Calculated properties

* RuZrGe2Si2 (C2, no. 5), -2% [010] uniaxial strain: PBEsol largest Zr–ligand distance in the first coordination shell 2.781 Å, average strain perpendicular to the loading direction 0.611 %
* MoC (P63mc): PET-MAD-S 1.6 (machine-learned potential) atomic volume 12 Å^3/atom
* AlIn2LuO6 (R3, no. 146): B3LYP calculated minimum direct band gap 4.746 eV
* Sn2SeS3 (R-3m, no. 166): LDA (remark: doubtful: it includes the strain energy of another functional's geometry) ΔEf -0.5 eV per atom
* Al2Ga3InN6 (Cm, no. 8), +1.5% equibiaxial strain in (001): GLLB-SC calculated minimum direct band gap 2.808 eV
* beta-tridymite SiO2 (P63/mmc), +2.4% uniaxial strain along [11-20], other dimensions held: r2SCAN average nearest-neighbor distance 1.614 Å, shortest O nearest-neighbour distance 1.611 Å, largest O–ligand distance in the first coordination shell 1.619 Å
* MoB2 (P63/mmc): PW91 ΔEf -0.4 eV per atom [observed: MoB2 (phase not stated): formation enthalpy = -23 kcal/mol (298 K)]
* Hf2SrBaO6 (Pmm2, no. 25): PBE a-axis lattice constant 4.178 Å, lattice parameter b 8.356 Å, lattice parameter c 4.178 Å, volumetric mass density 7.718 g cm⁻³, average nearest-neighbor distance 2.252 Å
* CuSe (Fm-3m): PBE ΔEf -0.1 eV per atom [observed: CuSe (P63/mmc): formation enthalpy = -39.6 kJ/mol (at 298 K, by calorimetry)]
* WNbS4, two-dimensional (2D) nanosheet: PBE work function φ 5.9 eV
* Hf5NbN6 (P2/m): vdW-DF-cx atomic volume 11 Å^3/atom
* In3Na (Pm-3m, no. 221): LDA (remark: doubtful) average vF 10.22 10⁵ m/s
* LiLaSb2O7 (I-4m2), -4.5% biaxial strain in the (001) plane: PBEsol calculated band gap 0.9 eV
* Au3EuSi (P4/nmm, no. 129): PBE+U ΔEf -0.6 eV per atom
* Al7InN8 (Pm, no. 6), lattice fixed to that of GaAl7N8: PBE (remark: without LO-TO splitting) highest Γ-point phonon frequency 843 cm-1
* Zr2CN (P4/mmm, no. 123), +1.5% equibiaxial strain in (100): PET-MAD-S 1.6 (machine-learned potential) (remark: without LO-TO splitting) highest Γ-point phonon frequency 460 cm-1